{"formula": "cubic perovskite CsCaCl₃", "sg": "Pm3̄m", "xc": "r²SCAN+D4", "computed minimum vertical gap between the valence and conduction bands [eV]": 6.36}
{"formula": "cubic AlP", "case": "using the r²SCAN-relaxed structure", "xc": "AFQMC", "remark": "in a supercell of 8 atoms, carried to the infinite crystal by the RPA", "volume per atom [A^3/atom]": 20.5}
{"formula": "vacancy-ordered double perovskite Rb2SnBr6", "sg": "Fm-3m", "xc": "B3LYP", "computed band gap Eg [eV]": 2.69}
{"formula": "orthorhombic Ag₂Nb(S₂)(P₂S₆)", "sg": "Pnma", "xc": "DFT (PBE)", "volume per atom [A^3/atom]": 22.3, "lab value": "volume 20.92 Å³/atom (diffraction)"}
{"formula": "chalcopyrite CuInTe₂", "xc": "r²SCANh", "K0 [GPa]": 50, "lab value": "bulk modulus 45.4 GPa"}
{"formula": "NaCl", "xc": "r²SCAN+D3", "cell length a [Å]": 5.555, "lab value": "a = 5.628 Å (fcc)"}
{"formula": "InBr", "sg": "Cmcm", "xc": "MACE-MPA-0 (a learned potential that was trained on PBE), at its own relaxed structure and not DFT's", "formation energy per atom [eV per atom]": -0.68, "lab value": "formation enthalpy -176 kJ/mol (orthorhombic)"}
{"formula": "Ca2CuO3", "sg": "Immm", "xc": "HSE06+D3", "cell length a [Å]": 3.189, "lattice parameter b [Å]": 3.735, "unit-cell parameter c [Å]": 12.093, "lab value": "a = 3.259, b = 3.779, c = 12.239 Å (diffraction, on the paper's own axes)"}
{"formula": "rhombohedral S", "sg": "R-3", "xc": "DFT (PBEsol)", "volume per atom [A^3/atom]": 22.9, "lab value": "volume 24.10 Å³/atom (diffraction)"}
{"formula": "red bronze KMo₃O₉", "xc": "DFT (PBEsol)", "formation energy per atom [eV per atom]": -2.05}
{"formula": "A15 Nb3Al", "sg": "Pm-3n", "xc": "rVV10", "longitudinal wave velocity vl [km/s]": 5.41, "shear-wave speed [km/s]": 2.25, "Debye temperature θD [K]": 278, "lab value": "longitudinal speed of sound 5.76 km/s (polycrystal, 300 K), Debye temperature 290 K"}
{"formula": "inverse Heusler Fe2CoSi", "sg": "F-43m", "xc": "MS2", "cell length a [Å]": 5.552, "lab value": "a = 5.64 Å (polycrystal, 295 K, powder X-ray diffraction)"}